Computed values

HfZrNb2O8 (space group P422), on the lattice of HfZrTi2O8 by PBE → mean distance to the nearest neighbour 1.994 Å, mean distance from the Nb site to its 4 nearest neighbours 1.957 Å
rock salt indium nitride (space group Fm-3m), -2.25% (001) biaxial strain by PBE → volume 12.9 Å³ per atom [observed: unstrained InN (P63mc): volume 15.39 Å³/atom (diffraction)]
CdBaPF (space group P4/nmm) by PBE → mean electron effective mass 0.27 electron masses
wurtzite GaN (space group P63mc) by PBE+D3 → volume 11.7 Å³ per atom [observed: volume 11.52 Å³/atom (diffraction)]
Mn$_2$BaSb$_2$ (space group I4/mmm), [110] axis strained by +2.4%, remaining dimensions unchanged by PBEsol (remark: not the ground state) → net magnetic moment 1.44 μB per atom
rhombohedral GeBiSbTe4 (space group R3m), under biaxial strain of -2% in the (0001) plane by rev-vdW-DF2 → lattice constant a 4.228 Å, lattice constant c 42.52 Å, density 6.915 g/cm³, mean distance to the nearest neighbour 2.990 Å, shortest distance from Sb to its first shell of neighbours 3.015 Å, longest distance from Sb to its first shell of neighbours 3.149 Å
Ni$_2$LaCaS$_6$ (space group Fm-3m) by PBEsol → density of states within about 0.2 eV of the Fermi level 0.655 states/eV per atom
Co$_2$Sc$_2$N$_3$Cl$_3$ (space group P-6m2) by SevenNet-l3i5 (machine-learned potential) (remark: not the ground state) → volume 15.8 Å³ per atom
AlV$_3$ (space group Pm-3n), spin polarization neglected by PBEsol → density of states within about 0.2 eV of the Fermi level 1.952 states/eV per atom
FePt$_3$ (space group Pm-3m), at the lattice parameters of Ni$_3$Fe by PBEsol → net magnetic moment 0.79 μB per atom [observed: unstrained Fe0.25Pt0.75 (alloy, Fm-3m): saturation moment per atom 0.94 μB (4.2 K, magnetization)]
TlBPAs (space group R3m), at the lattice parameters of InBPAs by PBEsol → density of states at the Fermi level 0.121 states/eV per atom
silver sulfate (space group Fddd), at the lattice parameters of Na$_2$SO$_4$ by PBEsol → mean distance to the nearest neighbour 1.725 Å, mean distance from the Ag site to its 6 nearest neighbours 2.450 Å
TaMo (space group Pm-3m), on the lattice of WMo by PBE → mean distance to the nearest neighbour 2.748 Å, mean distance from the Ta site to its 8 nearest neighbours 2.748 Å
Ni$_3$Si$_5$Bi (space group P3m1) by LDA → density of states within about 0.2 eV of the Fermi level 0.258 states/eV per atom
Sn$_4$PbS$_5$ (space group I4/mmm), -1.5% (001) biaxial strain by r²SCAN → energy relative to the unstrained cell 5.879 meV/atom, mean in-plane stress, positive in tension -2.585 GPa
Ta$_2$LuYO$_8$ (space group P2), +3% biaxial strain in (001), no Poisson relaxation by HSE06@PBE → calculated band gap 6.04 eV